Calculations on a (101) slab of white tin (tin) with r2SCAN meta-GGA yield a work function φ of 4.19 eV. As measured, Sn (I41/amd) has a work function of 4.42 eV. Calculations on a (11-20) slab of W$_2$MoC$_3$ in R32 with learned potential, on a structure that it relaxed and DFT didn't yield a nitrogen adsorption energy predicted by a machine-learning interatomic potential on a structure optimised by the potential rather than by DFT of -1.20 eV. With r2SCAN+rVV10, we obtain for delafossite silver aluminate in R-3m a crystallographic density D$_x$ of 6.35 g/cm³, an energy above the convex hull of competing phases of -60 meV/atom and a cohesive energy per atom of 5.38 eV/atom. With r2SCAN meta-GGA, we obtain for Li3MgTaO5 in P-1 a formation energy of -2.74 eV/atom. With r2SCAN+rVV10, we obtain for SbAsO$_4$ in P2$_1$/m a hole self-trapping energy of 0.35 eV and a position of the hole polaron level relative to the valence band edge of 1.26 eV. With r2SCAN+rVV10, we obtain for NaScTe2 in R-3m a calculated band gap of 0.95 eV. In experiments on it, the band gap is 1.2 eV (powder, optical absorption). With r2SCAN meta-GGA, we obtain for L21 Au$_2$MnAl a maximum magnetic moment on an individual atom of 4.10 μB, a magnetisation μ$_{0M}$ of 0.75 T, an abs((N_↑ − N_↓)/(N_↑ + N_↓)) at E$_F$ of 31 % and an energy change from FM to the most stable non-FM ordering of 5 meV per magnetic atom. Experimentally, it has a saturation magnetisation of 0.406 T (low temperature, T to 0 K). Calculations on threefold-coordinated oxygen vacancy next to two Sn atoms in polar HfO$_2$ at Δμ(O) = −2 eV with our DFT code (r2SCAN, Freysoldt) yield a trap depth of the first electron of 2.90 eV, an optical trap depth of the first electron of 4.33 eV and an E$_{binding}$ of 0.473 eV. Calculations on Na$_3$TaBr$_2$F$_6$ in P-1 with r2SCAN+rVV10 yield an atomic volume of 19.1 A^3/atom. With r2SCAN meta-GGA, we obtain for LiLuO$_2$ in I4$_1$/amd a crystallographic density D$_x$ of 7.50 g/cm³, an energy above the convex hull of competing phases of 7 meV/atom and a cohesive energy per atom of 6.07 eV/atom. With our DFT code (r2SCAN), we obtain for InP, doped with 10^16.5 cm⁻³ Be, grown at 1000 °C with anion share 0.7 (remark: in holes, at the solubility limit) a log10 doping limit (cm⁻³) of 18.54. With DD-r2SCANH, we obtain for LiSi$_5$BO$_{12}$ in C222$_1$ a calculated band gap of 10.12 eV. With RPBE, we obtain for a (10-14) slab of Ac$_2$PbSb in R-3m an E$_{ad}$ of H using RPBE of -0.11 eV, an adsorption energy of CO calculated with the RPBE functional of -0.61 eV and a H adsorption energy minus CO adsorption energy (RPBE) of 0.50 eV. With DD-r2SCANH with spin-orbit coupling, we obtain for LuAlO$_3$ (LuAP) in P6$_3$/mmc a bandgap difference (lowest direct − fundamental, DD-r2SCANH) of 0.38 eV. Calculations on the H/H-terminated Si$_1$Ge$_3$ slab strained by −1.7% and carrying 15×10¹² excess electrons per cm² with our DFT code (LDA, rigid bands) yield a bandgap Stark shift of -69 meV. With r2SCAN meta-GGA, we obtain for TbThAl4 in P6/mmm a crystallographic density D$_x$ of 6.34 g/cm³ and a total density of states (TDOS) at E$_F$ of 0.309 per eV per atom. Calculations on ZnMo$_{4}$B$_{4}$ in P$\bar{4}$m2, tetragonal with r2SCAN+rVV10 yield a total magnetic moment per atom of 0.00 Bohr magnetons per atom. With r2SCAN meta-GGA, we obtain for K$_6$Gd$_4$O$_9$ in P2/m an atomic volume of 18.0 A^3/atom. With vdW-DF3-opt2, we obtain for Ba2N in R-3m a crystallographic density D$_x$ of 4.74 g/cm³ and a total density of states (TDOS) at E$_F$ of 0.789 per eV per atom. Calculations on La$_3$Pt$_2$ in Pm-3m with r2SCAN+rVV10 yield a crystallographic density D$_x$ of 7.89 g/cm³, an energy above the convex hull of competing phases of 793 meV/atom, a cohesive energy per atom of 5.22 eV/atom and a total density of states (TDOS) at E$_F$ of 1.51 per eV per atom. Calculations on YRu$_2$ in Fd-3m with DFT (PBE) yield a total magnetic moment per atom of 0.00 Bohr magnetons per atom. With r2SCAN meta-GGA, we obtain for TbMgRh in P-62m an atomic volume of 20.5 A^3/atom. Calculations on MgPd2Sn in P63/mmc with r2SCAN meta-GGA yield a formation energy of -0.58 eV/atom. Calculations on CsZrSnF$_7$ in P-1 with r2SCAN meta-GGA yield a formation energy of -3.39 eV/atom. Calculations on CeGd2O4Cl in I-4m2 with r2SCAN meta-GGA yield a formation energy of -3.50 eV/atom. With DFT (PBE), we obtain for CeZrRe4 in P63mc a total magnetic moment per atom of 0.00 Bohr magnetons per atom. Calculations on NaVO$_2$(OH)$_2$ in Pbcn with DD-r2SCANH yield a bandgap difference (lowest direct − fundamental, DD-r2SCANH) of 0.00 eV. With HSE06 hybrid DFT, we obtain for Li$_2$HfCl$_6$ (lithium hafnium chloride) in P-31m a calculated band gap of 5.09 eV. Calculations on CuAlBr$_4$ (copper(I) tetrabromoaluminate) in P-42c with HSE06 hybrid DFT yield a calculated band gap of 3.97 eV. Experiment gives it an optical gap of 4.39 eV (powder, diffuse reflectance onset). Calculations on CoBrCl in P222$_1$ with r2SCAN+rVV10 yield an energy of exfoliation of 12.6 meV/Å^2. With r2SCAN meta-GGA, we obtain for KSbF6 in R-3 an electron self-trapping energy of 1.33 eV, a depth of the electron polaron state below the conduction band minimum of 3.40 eV and an activation energy for electron hopping of 0.68 eV. Calculations on SnSe doped to 10^19.48 cm⁻³ with sodium and grown at 300 °C with the anion chemical potential a fraction 1 of the way from the anion-poor to the anion-rich limit with VASP (PBEsol) (remark: an upper limit) yield a log10 of the compensating charge concentration in cm⁻³ of 12.